DFT results

We ran r²SCAN on ordered CdS0.25Te0.75 (Cm) and found that its a-axis lattice constant is 14.98 angstrom, its lattice constant b is 4.520 angstrom, its lattice constant c is 7.815 angstrom, its density is 5.516 g cm⁻³, its nearest-neighbor distance averaged over all atoms is 2.691 angstrom and its lattice angle β of the conventional cell is 100.3 deg.
When Pt2NiGa (P4/mmm) is calculated with r²SCAN, the a-axis lattice constant is 3.895 angstrom, the lattice constant c is 3.625 angstrom, the density is 15.66 g cm⁻³, the nearest-neighbor distance averaged over all atoms is 2.661 angstrom, the shortest Ni nearest-neighbour distance is 2.661 angstrom and the longest Ni–X distance (X = first-shell neighbor) is 2.754 angstrom.
We ran r²SCAN on Sr2CaPbS4 (P2/m) and found that its a-axis lattice constant is 7.266 angstrom, its lattice constant b is 4.205 angstrom, its lattice constant c is 7.311 angstrom, its density is 4.341 g cm⁻³, its nearest-neighbor distance averaged over all atoms is 2.947 angstrom and its lattice angle β of the conventional cell is 109.4 deg.
When RbIr2As2 (I4/mmm) is calculated with r²SCAN, the a-axis lattice constant is 4.026 angstrom, the lattice constant c is 14.03 angstrom, the density is 9.049 g cm⁻³, the nearest-neighbor distance averaged over all atoms is 2.665 angstrom and the average distance from Ir to its 4 nearest neighbors is 2.443 angstrom.
We ran r²SCAN on corundum-type vanadium trioxide and found that its a-axis lattice constant is 4.973 angstrom, its lattice constant c is 14.01 angstrom, its density is 4.976 g cm⁻³ and its nearest-neighbor distance averaged over all atoms is 1.970 angstrom. In the lab, it shows a = 4.952, c = 14.003 Å (corundum, single crystal, metallic phase) and a density of 4.87 g/cm³ (293 K).
When ordered Ga0.25Al0.75N (P-4m2) is calculated with r²SCAN, the a-axis lattice constant is 3.115 angstrom, the lattice constant c is 8.787 angstrom, the density is 4.025 g cm⁻³, the nearest-neighbor distance averaged over all atoms is 1.898 angstrom, the shortest Ga nearest-neighbour distance is 1.946 angstrom and the longest Ga–X distance (X = first-shell neighbor) is 1.946 angstrom.
We ran r²SCAN on Cd2HgTe3 (Cmc21) and found that its a-axis lattice constant is 13.90 angstrom, its lattice constant b is 8.025 angstrom, its lattice constant c is 7.607 angstrom, its density is 6.326 g cm⁻³ and its nearest-neighbor distance averaged over all atoms is 2.839 angstrom.
We ran r²SCAN on Pd2B (Pnnm) (-2.4% biaxial strain in the (100) plane) and found that its a-axis lattice constant is 4.876 angstrom, its lattice constant b is 5.012 angstrom, its lattice constant c is 3.071 angstrom, its density is 9.898 g cm⁻³, its nearest-neighbor distance averaged over all atoms is 2.095 angstrom and its shortest Pd nearest-neighbour distance is 2.095 angstrom. In experiments on Pd2B (Pnnm), a = 4.692, b = 5.127, c = 3.11 Å (diffraction, on the paper's own axes). In experiments on unstrained Pd2B (orthorhombic, Pnnm), the density is 9.93 g/cm³ (theoretical density).
When M-type LuTaO4 (C2/c) (-0.8% biaxial strain in the (001) plane) is calculated with r²SCAN, the a-axis lattice constant is 6.862 angstrom, the lattice constant b is 10.74 angstrom, the lattice constant c is 5.025 angstrom, the density is 9.911 g cm⁻³, the nearest-neighbor distance averaged over all atoms is 1.953 angstrom and the shortest O nearest-neighbour distance is 1.860 angstrom. Experimentally, unstrained LuTaO4 (phase not stated) has a density of 9.75 g/cm³.
We ran r²SCAN on HfCuIn (P63mc) and found that its a-axis lattice constant is 4.392 angstrom, its lattice constant c is 6.666 angstrom, its density is 10.64 g cm⁻³ and its nearest-neighbor distance averaged over all atoms is 2.666 angstrom.
When MgAl2Se4 (Fd-3m) is calculated with r²SCAN, the a-axis lattice constant is 10.76 angstrom, the density is 4.204 g cm⁻³, the nearest-neighbor distance averaged over all atoms is 2.551 angstrom and the average distance from Al to its 6 nearest neighbors is 2.573 angstrom.
We ran r²SCAN on Pt3AuZn2 (P4/mmm) and found that its a-axis lattice constant is 2.857 angstrom, its lattice constant c is 10.94 angstrom, its density is 16.97 g cm⁻³, its nearest-neighbor distance averaged over all atoms is 2.670 angstrom and its average distance from Pt to its 12 nearest neighbors is 2.769 angstrom.
We ran r²SCAN on Ba4PI4Br (C2/m) (+1.6% biaxial strain in the (100) plane) and found that its a-axis lattice constant is 21.43 angstrom, its lattice constant b is 4.921 angstrom, its lattice constant c is 9.422 angstrom, its density is 4.059 g cm⁻³, its nearest-neighbor distance averaged over all atoms is 3.364 angstrom and its shortest I nearest-neighbour distance is 3.421 angstrom.
We ran r²SCAN on LiCd2GaTe4 (I-42m) (at 6 GPa) and found that its a-axis lattice constant is 6.182 angstrom, its lattice constant c is 11.99 angstrom, its density is 5.882 g cm⁻³, its nearest-neighbor distance averaged over all atoms is 2.608 angstrom, its shortest Te nearest-neighbour distance is 2.562 angstrom and its longest Te–X distance (X = first-shell neighbor) is 2.731 angstrom.
When ordered Sc0.625Al0.375N (Immm) is calculated with HSE06, the a-axis lattice constant is 4.368 angstrom, the lattice constant b is 4.389 angstrom, the lattice constant c is 17.16 angstrom, the density is 4.218 g cm⁻³ and the nearest-neighbor distance averaged over all atoms is 2.097 angstrom.
We ran HSE06 on ZnCdSn2P3As (P1) and found that its a-axis lattice constant is 5.836 angstrom, its lattice constant b is 5.857 angstrom, its lattice constant c is 7.109 angstrom, its density is 4.884 g cm⁻³, its nearest-neighbor distance averaged over all atoms is 2.470 angstrom and its shortest Cd nearest-neighbour distance is 2.559 angstrom.
When MgLaScIn (F-43m) is calculated with r²SCAN, the a-axis lattice constant is 7.525 angstrom, the density is 5.035 g cm⁻³ and the nearest-neighbor distance averaged over all atoms is 3.258 angstrom.
When AgVF6 (C2/m) (+1% uniaxial strain along [010]) is calculated with PBEsol, the a-axis lattice constant is 9.506 angstrom, the lattice constant b is 5.913 angstrom, the lattice constant c is 5.492 angstrom, the density is 3.565 g cm⁻³, the nearest-neighbor distance averaged over all atoms is 1.862 angstrom and the shortest F nearest-neighbour distance is 1.790 angstrom.
We ran r²SCAN on Zr2NbMoN4 (Pmm2) and found that its a-axis lattice constant is 3.039 angstrom, its lattice constant b is 5.562 angstrom, its lattice constant c is 5.272 angstrom, its density is 7.963 g cm⁻³ and its nearest-neighbor distance averaged over all atoms is 2.229 angstrom.
We ran r²SCAN on InAl3P2As2 (Cm) and found that its a-axis lattice constant is 13.30 angstrom, its lattice constant b is 4.016 angstrom, its lattice constant c is 6.963 angstrom, its density is 3.694 g cm⁻³, its nearest-neighbor distance averaged over all atoms is 2.411 angstrom and its lattice angle β of the conventional cell is 100.0 deg.
We ran r2SCAN+rVV10 on HgGeS (P3m1) (-2.4% biaxial strain in the (0001) plane) and found that its a-axis lattice constant is 3.356 angstrom, its lattice constant c is 7.481 angstrom, its density is 6.949 g cm⁻³, its nearest-neighbor distance averaged over all atoms is 2.704 angstrom, its shortest Ge nearest-neighbour distance is 2.378 angstrom and its longest Ge–X distance (X = first-shell neighbor) is 2.378 angstrom.
When Ba2CN2Br2 (C2/m) is calculated with r²SCAN, the a-axis lattice constant is 10.37 angstrom, the lattice constant b is 4.682 angstrom, the lattice constant c is 7.784 angstrom, the density is 4.195 g cm⁻³, the nearest-neighbor distance averaged over all atoms is 2.265 angstrom and the lattice angle β of the conventional cell is 96.33 deg.
When BeP (C2/m) is calculated with r²SCAN, the a-axis lattice constant is 4.988 angstrom, the lattice constant b is 5.502 angstrom, the lattice constant c is 4.993 angstrom, the density is 2.228 g cm⁻³, the nearest-neighbor distance averaged over all atoms is 2.176 angstrom and the lattice angle β of the conventional cell is 119.5 deg.
We ran r²SCAN on PbSnSeS (Pmm2) (+1% biaxial strain in the (100) plane) and found that its a-axis lattice constant is 4.183 angstrom, its lattice constant b is 6.081 angstrom, its lattice constant c is 8.735 angstrom, its density is 6.531 g cm⁻³, its nearest-neighbor distance averaged over all atoms is 2.870 angstrom and its shortest Sn nearest-neighbour distance is 2.717 angstrom.
We ran r²SCAN on barium metagermanate (R-3) and found that its a-axis lattice constant is 5.304 angstrom, its lattice constant c is 17.42 angstrom, its density is 6.054 g cm⁻³, its nearest-neighbor distance averaged over all atoms is 2.039 angstrom, its shortest Ba nearest-neighbour distance is 2.499 angstrom and its longest Ba–X distance (X = first-shell neighbor) is 2.499 angstrom. Experimentally, BaGeO3 (hexagonal) has a density of 4.73 g/cm³.
When GaAlS2Se (Cm) (+1% biaxial strain in the (100) plane) is calculated with r²SCAN, the a-axis lattice constant is 12.41 angstrom, the lattice constant b is 3.789 angstrom, the lattice constant c is 5.533 angstrom, the density is 3.384 g cm⁻³, the nearest-neighbor distance averaged over all atoms is 2.267 angstrom and the shortest Ga nearest-neighbour distance is 2.210 angstrom.
When Ni5Al (Cmmm) is calculated with r²SCAN, the a-axis lattice constant is 3.525 angstrom, the lattice constant b is 10.50 angstrom, the lattice constant c is 3.504 angstrom, the density is 8.204 g cm⁻³ and the nearest-neighbor distance averaged over all atoms is 2.462 angstrom.
When LaFe2Ge2 (I4/mmm) is calculated with r²SCAN, the a-axis lattice constant is 4.122 angstrom, the lattice constant c is 10.11 angstrom, the density is 7.657 g cm⁻³ and the nearest-neighbor distance averaged over all atoms is 2.510 angstrom. In experiments on it, a = 4.11, c = 10.581 Å (CeAl2Ga2 type).
When SiGe7 (P-4m2) (-1% uniaxial strain along [110]) is calculated with HSE06, the a-axis lattice constant is 3.985 angstrom, the lattice constant c is 11.30 angstrom, the density is 4.963 g cm⁻³, the nearest-neighbor distance averaged over all atoms is 2.438 angstrom, the shortest Ge nearest-neighbour distance is 2.416 angstrom and the longest Ge–X distance (X = first-shell neighbor) is 2.454 angstrom.
When MgCd3S2Te2 (Fmm2) is calculated with r²SCAN, the a-axis lattice constant is 8.750 angstrom, the lattice constant b is 8.769 angstrom, the lattice constant c is 12.27 angstrom, the density is 4.804 g cm⁻³ and the nearest-neighbor distance averaged over all atoms is 2.596 angstrom.
When LiScSn2O6 (R3) (+2.4% uniaxial strain along [0001]) is calculated with HSE06, the a-axis lattice constant is 5.262 angstrom, the lattice constant c is 14.46 angstrom, the density is 5.534 g cm⁻³, the nearest-neighbor distance averaged over all atoms is 2.040 angstrom, the shortest Li nearest-neighbour distance is 2.041 angstrom and the longest Li–X distance (X = first-shell neighbor) is 2.041 angstrom.
When CaGe4O9 (C2) (+1% biaxial strain in the (010) plane) is calculated with r²SCAN, the a-axis lattice constant is 7.280 angstrom, the lattice constant b is 11.02 angstrom, the lattice constant c is 4.762 angstrom, the density is 4.597 g cm⁻³, the nearest-neighbor distance averaged over all atoms is 1.806 angstrom and the shortest Ca nearest-neighbour distance is 2.377 angstrom. As measured, unstrained CaGe4O9 (hexagonal) has a density of 4.61 g/cm³.